Simulation summary

At the r2SCAN level, Ti3WPd2 (Cmmm) (at 4.5 GPa) shows a length of lattice vector a of 4.388 Å, a b of 13.04 Å, a c of 3.193 Å, a density of 9.819 g/cm³, a mean nearest-neighbour (NN) spacing of 2.675 Å and a shortest center-to-vertex distance in the Pd coordination polyhedron of 2.716 Å.
At the r2SCAN level, BIn2Ir2 (C2/m, monoclinic) shows a length of lattice vector a of 6.509 Å, a b of 8.575 Å, a c of 3.321 Å, a density of 13.01 g/cm³, a mean nearest-neighbour (NN) spacing of 2.402 Å and a mean bond length at the B site for 4-fold coordination of 2.123 Å.
Experimentally, BaCu3O4 (Cmmm) has a = 5.5, b = 10.98, c = 3.92 Å (diffraction, on the paper's own axes). At the r2SCAN level, BaCu3O4 (Cmmm, orthorhombic) (biaxial ε_∥ = +2%, (010) plane) shows a length of lattice vector a of 5.619 Å, a b of 10.87 Å, a c of 4.033 Å, a density of 5.287 g/cm³, a mean nearest-neighbour (NN) spacing of 2.041 Å and a shortest center-to-vertex distance in the Ba coordination polyhedron of 2.847 Å.
Experimentally, AsF6NS2 (C2/m) has a = 9.554, b = 6.597, c = 5.302 Å (single crystal, 293 K, single-crystal X-ray diffraction, on the paper's own axes). Experimentally, AsF6NS2 (monoclinic, C2/m) at ambient pressure has a density of 2.66 g/cm³ (single crystal, 293 K, X-ray density, X-ray diffraction). According to r2SCAN+D3(BJ), AsF6NS2 (C2/m, monoclinic) (pressure: 0.5 GPa) has a length of lattice vector a of 9.330 Å, a b of 6.242 Å, a c of 5.164 Å, a density of 2.949 g/cm³, a mean nearest-neighbour (NN) spacing of 1.664 Å and a shortest center-to-vertex distance in the As coordination polyhedron of 1.736 Å.
Measurements on La2CuSbS5 (Ima2) find a = 13.401, b = 7.592, c = 7.598 Å (single crystal, single-crystal X-ray diffraction, on the paper's own axes). At the HSE06 level, La2CuSbS5 (Ima2) shows a length of lattice vector a of 13.28 Å, a b of 7.574 Å, a c of 7.695 Å, a density of 5.351 g/cm³ and a mean nearest-neighbour (NN) spacing of 2.492 Å.
According to r2SCAN, ordered W0.75Mo0.25 (Pm-3n, cubic) has a length of lattice vector a of 5.047 Å, a density of 16.73 g/cm³ and a mean nearest-neighbour (NN) spacing of 2.598 Å.
At the r2SCAN level, Ba3SSe2 (Immm, orthorhombic) shows a length of lattice vector a of 4.644 Å, a b of 6.579 Å, a c of 13.95 Å, a density of 4.692 g/cm³, a mean nearest-neighbour (NN) spacing of 3.262 Å and a mean bond length at the Ba site for 6-fold coordination of 3.287 Å.
At the r2SCAN level, CsI4Li2Rb (Imm2, orthorhombic) shows a length of lattice vector a of 4.713 Å, a b of 8.282 Å, a c of 17.08 Å, a density of 3.686 g/cm³, a mean nearest-neighbour (NN) spacing of 3.019 Å and a shortest center-to-vertex distance in the Cs coordination polyhedron of 3.804 Å.
According to HSE06, Au2IRb3 (Immm, orthorhombic) has a length of lattice vector a of 5.122 Å, a b of 7.274 Å, a c of 15.40 Å, a density of 4.499 g/cm³, a mean nearest-neighbour (NN) spacing of 3.591 Å and a mean bond length at the Rb site for 6-fold coordination of 3.630 Å.
According to r2SCAN, CN2Ta3 (Amm2, orthorhombic) has a length of lattice vector a of 2.921 Å, a b of 9.185 Å, a c of 5.196 Å, a density of 13.88 g/cm³ and a mean nearest-neighbour (NN) spacing of 2.091 Å.
At the r2SCAN level, AuZr (Pmma, orthorhombic) shows a length of lattice vector a of 4.943 Å, a b of 3.046 Å, a c of 5.177 Å, a density of 12.28 g/cm³ and a mean nearest-neighbour (NN) spacing of 2.932 Å.
Experimentally, Cu2GeS3 (low-temperature) has a density of 4.46 g/cm³. At the PBEsol level, Cu2GeS3 (Imm2, orthorhombic) shows a length of lattice vector a of 3.744 Å, a b of 11.04 Å, a c of 5.220 Å, a density of 4.557 g/cm³ and a mean nearest-neighbour (NN) spacing of 2.240 Å.
According to r2SCAN+D3(BJ), ordered InSe0.5S0.5 (Cm, monoclinic) (+2% uniaxial strain parallel to [010]) has a length of lattice vector a of 11.61 Å, a b of 4.105 Å, a density of 5.563 g/cm³, a mean nearest-neighbour (NN) spacing of 2.589 Å, a shortest center-to-vertex distance in the Se coordination polyhedron of 2.659 Å and a mean transverse strain ε_trans of -0.942 %.
At the r2SCAN level, ordered InP0.5As0.5 (P3m1, trigonal) (biaxial ε_∥ = +2.4%, (0001) plane) shows a length of lattice vector a of 4.341 Å, a c of 13.76 Å, a density of 4.963 g/cm³, a mean nearest-neighbour (NN) spacing of 2.610 Å, a shortest center-to-vertex distance in the P coordination polyhedron of 2.574 Å and a longest P–neighbour distance in the first coordination sphere of 2.624 Å.
According to r2SCAN+D3(BJ), AcBrGeMg (R-3m, rhombohedral) has a length of lattice vector a of 4.553 Å, a c of 40.99 Å, a density of 5.468 g/cm³ and a mean nearest-neighbour (NN) spacing of 2.964 Å.
In experiments on NbIr (P4/mmm), a = 2.848, c = 3.863 Å (diffraction) and the density is 15.2 g/cm³ (L1_0). At the r2SCAN level, NbIr (P4/mmm) shows a length of lattice vector a of 2.863 Å, a c of 3.865 Å, a density of 14.94 g/cm³, a mean nearest-neighbour (NN) spacing of 2.799 Å and a mean bond length at the Ir site for 12-fold coordination of 2.820 Å.
According to r2SCAN, Co2P2Zr (I4/mmm, tetragonal) has a length of lattice vector a of 3.695 Å, a c of 9.266 Å, a density of 7.114 g/cm³ and a mean nearest-neighbour (NN) spacing of 2.323 Å.
According to HSE06, B2FeInO6 (R-3, rhombohedral) (-2% uniaxial strain parallel to [11-20]) (remark: not the ground state) has a length of lattice vector a of 4.727 Å, a c of 15.16 Å, a density of 4.963 g/cm³, a mean nearest-neighbour (NN) spacing of 1.512 Å, a shortest center-to-vertex distance in the B coordination polyhedron of 1.368 Å and a longest B–neighbour distance in the first coordination sphere of 1.372 Å.
According to r2SCAN, CaPt3SrZn (R3m, rhombohedral) (-0.75% uniaxial strain parallel to [1-100]) has a length of lattice vector a of 5.595 Å, a c of 12.58 Å, a density of 11.31 g/cm³, a mean nearest-neighbour (NN) spacing of 2.788 Å, a shortest center-to-vertex distance in the Sr coordination polyhedron of 3.097 Å and a longest Sr–neighbour distance in the first coordination sphere of 3.408 Å.
At the r2SCAN level, Tl2BaSn2Te4 (C2/m) (+1.5% uniaxial strain along [010]) shows a length of lattice vector a of 18.52 Å, a b of 4.553 Å, a c of 8.982 Å, a density of 6.389 g/cm³, a mean nearest-neighbour (NN) spacing of 3.089 Å and a shortest center-to-vertex distance in the Ba coordination polyhedron of 3.438 Å.
According to r2SCAN, ScNiAl2 (Cmcm) has a length of lattice vector a of 3.985 Å, a b of 9.515 Å, a c of 6.657 Å, a density of 4.148 g/cm³ and a mean nearest-neighbour (NN) spacing of 2.467 Å.
At the r2SCAN level, ordered Ga0.5Al0.5N (P4/nmm, tetragonal) (biaxial ε_∥ = +0.8%, (001) plane) shows a length of lattice vector a of 2.944 Å, a c of 8.230 Å, a density of 5.806 g/cm³, a mean nearest-neighbour (NN) spacing of 2.019 Å, a shortest center-to-vertex distance in the N coordination polyhedron of 1.983 Å and a longest N–neighbour distance in the first coordination sphere of 2.138 Å.
According to r2SCAN, B4CO4 (I-4) (at 2.5 GPa) has a length of lattice vector a of 5.691 Å, a c of 3.682 Å, a density of 3.321 g/cm³, a mean nearest-neighbour (NN) spacing of 1.501 Å, a shortest center-to-vertex distance in the B coordination polyhedron of 1.494 Å and a longest B–neighbour distance in the first coordination sphere of 1.558 Å.
At the r2SCAN level, Rb3KS2 (P-4m2) shows a length of lattice vector a of 5.435 Å, a c of 7.685 Å, a density of 2.630 g/cm³, a mean nearest-neighbour (NN) spacing of 3.320 Å and a mean bond length at the Rb site for 4-fold coordination of 3.337 Å.